Computed values

r²SCAN+SOC gives AuAl [P4/nmm] a mean atomic volume of 16.6 A^3/atom. PBEsol gives SnGeSi6 [P-42m] (+2.4% biaxial strain in the (001) plane, other dimensions held) a calculated lowest direct bandgap of 0.165 eV. GAM gives CaMgTl₂Cl₆ [R3̄] (remark: without LO-TO splitting) an ω_max(Γ) of 261 cm^-1. r2SCAN predicts that YSi [P21/m] has a lattice constant a of 4.287 Å, a cell parameter along the b axis of 3.840 Å, a c-axis lattice parameter of 5.698 Å, a crystal density of 4.470 g/cm³, an average nearest-neighbor distance of 2.728 Å and an average bond length from Si to its 2 closest atoms of 2.498 Å. In the lab, YSi (Cmcm) shows a density of 4.53 g/cm³ (X-ray). OFR2 gives MoBiAs [C2/m] a mean atomic volume of 22.4 A^3/atom. HSE06+D3(BJ) gives 1T-PdSe₂ a density of electronic states g(E) within roughly 0.2 eV on either side of the Fermi level of 0.306 states/eV per atom and an average vF of 5.949 10⁵ m/s. optB86b-vdW predicts that ordered Ta₀.₅Nb₁.₅Sn [Amm2] has a density of electronic states g(E) within roughly 0.2 eV on either side of the Fermi level of 0.468 states/eV per atom. SevenNet-l3i5 (machine-learned potential) predicts that CaNi3Al2 [P6/mmm] (at 8 GPa) (remark: without LO-TO splitting) has an ω_max(Γ) of 438 cm^-1. r2SCAN predicts that Ir₂RhAl₃ [Cmmm] (-2% isotropic strain within the (001) plane) has a lowest ω_opt(Γ) (< 0 if imaginary) of 113.8 cm^-1. r2SCAN predicts that ordered Sc₀.₂₅Ga₀.₅Al₀.₂₅N [Amm2] (ε_[100] = -0.75%, uniaxial) has a lattice constant a of 3.205 Å, a cell parameter along the b axis of 6.522 Å, a c-axis lattice parameter of 9.113 Å, a crystal density of 4.662 g/cm³, an average nearest-neighbor distance of 1.934 Å and a shortest Sc nearest-neighbour distance of 2.025 Å. HSE06 gives YScInN₃ [P3m1] (-2.25% isotropic strain within the (101̄0) plane) a calculated bandgap of 2.15 eV. DD-r²SCANH gives KHI₂ [R3̄m] a calculated lowest direct bandgap of 6.423 eV. HISS gives Sc₂AgGa₃ [P3m1] a mean atomic volume of 18.4 A^3/atom. HSEsol predicts that MgAg₂SnSe₄ [I4̄2m] (-0.5% isotropic strain within the (100) plane) (remark: without LO-TO splitting) has an ω_max(Γ) of 283 cm^-1. PBEsol gives PtGe₂ [Pnnm] (-2% isotropic strain within the (001) plane) a mean atomic volume of 17.3 A^3/atom. In experiments on unstrained PtGe2 (Pnnm), the volume is 17.39 Å³/atom (diffraction). PBEsol+DMFT predicts that NiO [R3̄m] (ε_[112̄0] = -0.75%, uniaxial) has a calculated bandgap of 4.59 eV. In the lab, unstrained NiO (R-3m) shows a band gap of 4.0 eV (powder, O K-edge x-ray emission and absorption). PBEsol gives Fe4Zn3GaAl4 [Imm2] a mean atomic volume of 12.4 A^3/atom. vdW-DF3-opt2 gives VSn [P6/mmm] a formation energy per atom of -0.04 eV per atom. PBEsol predicts that zircon (ZrSiO₄) (+4.5% isotropic strain within the (110) plane) has a lowest ω_opt(Γ) (< 0 if imaginary) of 152.6 cm^-1, an orientationally averaged electronic relative permittivity εr,∞ of 4.309 and a n∞ (orientational average) of 2.076. In the lab, unstrained ZrSiO4 (zircon, I41/amd) shows an electronic permittivity of 3.84 (above 10^12 Hz) and a refractive index of 1.923 (at 589.3 nm, 293 K). HSE06 gives NiAgIn₄ [P4/mmm] (remark: doubtful: it includes the strain energy of another functional's geometry) a formation energy per atom of -0.11 eV per atom. SOGGA11 predicts that CaPdGa₂Ge [I4mm] has a lowest ω_opt(Γ) (< 0 if imaginary) of 48.88 cm^-1. r2SCAN predicts that Sr4Zn2SbAsBi2 [Cm] (remark: without LO-TO splitting) has an ω_max(Γ) of 219 cm^-1. r2SCAN gives Ti₃Ge₂Si₄ [C222] a mean atomic volume of 14.6 A^3/atom. PBEsol gives La₂SeSCl₂ [Pmn2₁] a B0 of 72 GPa.